Crystal	Symmetry	System	experiment	Method	Theoretical energy gap [eV]
Cd1 F4 Pb1	P4/mmm	uniaxially strained by -1.5% along [110]	-	GGA-PBEsol	2.8
SiC3	Imm2	-	-	GFN1-xTB (tight binding)	0.8
As1 F1 Mg2	R3m	-	-	PBEsol+SOC	0.8
Mg1 O2 Sn1	P4mm	-	-	HSE06@PBE	2.2
Ba1 Ca2 F6	P-3m1	-	-	GGA-PBEsol	6.6
thallium hexachlorostannate	Fm-3m	-3.6% (001) biaxial strain, out-of-plane dimension fixed	-	PBEsol0	4.1
Au1 Br1 Cl1 In1	Amm2	-	-	rev-vdW-DF2	0.0
C7 Si6 Sn1	R3m	-	-	SCAN	0.8
tetragonal SrSnO3	I4/mcm	-	SrSnO3 (Pnma): band gap 4.16 eV	PBE0@PBE	3.7
Hf1 Mg2 O6 Sn1	P4/mmm	-	-	GGA-PBE	0.7
Al1 Ga1 In2 S6	P-6m2	at 1 GPa	-	HSE06@PBE	1.1
Hf1 Sn1 Te4	I-4	-	-	PBE0@PBE	1.5
Co2 Sb2 Ti1 Zr1	P-4m2	-	-	GW (G₀W₀@PBE)	1.1
N2 Nb1 Ta1	P3m1	-	-	r2SCAN+SOC	0.0
Al1 Ga2 In1 O6	P-3m1	biaxial ε∥ = +0.75%, (10-10) plane	-	GGA-PBE	2.0
SnGeS2	Pmn21	at 4 GPa	-	TPSS	0.7
Ga1 Lu1 O3	C2/m	-	-	HSE06@PBE	4.8
Al1 In2 N1 Sb2	I-4m2	-	-	SCAN	0.0
Ge1 Si7	R3m	biaxial ε∥ = +1.6%, (0001) plane	-	GFN1-xTB (tight binding)	0.3
CuAlI4	P2/m	at 1.5 GPa	-	PBE+D3(BJ)	0.3
zirconium nitride	P63/mmc	-	ZrN (NaCl type, Fm-3m): band gap 0 eV (a metal, no gap)	TPSS	0.0
Cd1 Te2 Zn1	R3m	biaxial ε∥ = -3%, (0001) plane	-	HSE06@PBE	1.5
beta-lithium orthovanadate	-	uniaxially strained by -1.6% along [010]	unstrained Li3VO4 (Pmn21): optical gap 3.87 eV (single crystal, UV-visible transmission edge)	r2SCANh	5.2
Si7 Sn1	R3m	biaxial ε∥ = +1%, (0001) plane	-	LAK	0.6
Li2 Nb1 O6 Ta1	R-3	-	-	GGA-PBE	3.0
MnPbCl6	R3	on the lattice of MnGeCl6	-	LDA	1.0
TaVO5	I4mm	-	-	LDA+U	0.2
Pb3 Te4 Zn1	Cmmm	keeping the Cd3ZnTe4 lattice	-	GGA-PBEsol	0.0
Fe1 Pb1 Ru2	Fm-3m	-	-	revPBE	0.0
Ce1 O6 Th2	Immm	uniaxially strained by -1.6% along [001]	-	r²SCAN	2.2
P2 Pb1 Si1	R3m	at 2 GPa	-	PBE+rVV10L	0.0
Cd1 Mg1 S1 Se1	Pmm2	-	-	HSE	2.5